First-principles data

crystal, space group, case, method, calculated bandgap [eV], observed
monoclinic La3In2Ge4, "C2/m, No. 12", -, hybrid DFT (HSE06), 0.0, -
orthorhombic AgCuAuSn, "Pmmm, No. 47", -, SG4, 0.0, -
monoclinic BaCuBiS3, "P2_1/m, No. 11", uniaxial strain ε = +1.5% along [010], DFT (r2SCAN), 1.0, -
monoclinic AgCNS, -, -, hybrid DFT (HSE06), 3.5, "AgCNS (C2/c): band gap = 3.4 eV (powder, nanostructure, diffuse reflectance)"
K2BaCd2Te4, C2/m, -, hybrid DFT (HSE06), 2.1, -
C8H8Br4, P21/c, at 1.5 GPa, DD-PBE0, 5.5, -
monoclinic C4H9NO4Se, "Pc, No. 7", "+1.6% biaxial strain parallel to (001), zero out-of-plane strain", HSE06+D3(BJ), 5.2, -
Y2ScGaN4, Pmmm, -, DFT-PBEsol, 0.4, -
wurtzite-stannite copper zinc silicon selenide, -, "(010) biaxial strain, ε = +1%", r²SCANh, 1.5, "unstrained Cu2ZnSiSe4 (wurtz-stannite, Pmn21): band gap = 2.15 eV (indirect, E perpendicular to c, extrapolated to 0 K)"
orthorhombic HfSc2Pt2Ag3, "Amm2, No. 38", -, hybrid DFT (HSE06), 0.0, -
trigonal CdMgSe2, "P3m1, No. 156", -, HSE06@PBE, 2.1, -
In3GaSe4, R3m, -1% biaxial strain in the (0001) plane, evGW0@PBEsol, 1.5, -